Computed values

Ga2AlSbAs2 (space group Pm) / GW (G₀W₀@PBEsol) / calculated direct band gap 0.881 eV
ordered Ga0.5Al0.5P0.25As0.75 (space group P-4m2), -0.5% biaxial strain parallel to (001) / HSE06@PBE / calculated direct band gap 1.949 eV
Cd2ZnS2Se (space group Imm2), +3% uniaxial strain along [100] / HSE06@PBE / calculated direct band gap 2.019 eV
zinc-blende MgSe (space group F-43m) / HSEsol / calculated direct band gap 3.527 eV [measured: band gap = 4.05 eV (zinc blende, 300 K)]
TiPbO2Se (space group P4mm) / GW (G₀W₀@LDA) / calculated direct band gap 2.084 eV
3R-CuLaO2 / B3LYP / calculated direct band gap 4.528 eV
TlLuPI (space group R3m) / PBE+D3(BJ) / calculated direct band gap 2.332 eV
WZ InP, under uniaxial strain of +1.5% in the [0001] direction / PBE0 / calculated direct band gap 1.830 eV [measured: InP (P63mc): band gap = 1.42 eV (nanostructure, 300 K, photoluminescence)]
ordered Ga0.5Al0.5N (space group P3m1), -2% biaxial strain parallel to (0001) / SCAN / calculated direct band gap 3.034 eV
Na3ClI2 (space group P-3m1), +1.5% biaxial strain parallel to (0001) / GW (G₀W₀@LDA) / calculated direct band gap 5.278 eV
SnMg2SrH8 (space group P-3m1) / HSE03 / calculated direct band gap 2.570 eV
ordered CdSe0.5Te0.5 (space group Cm), -1% biaxial strain parallel to (001) / PBEsol / calculated direct band gap 0.292 eV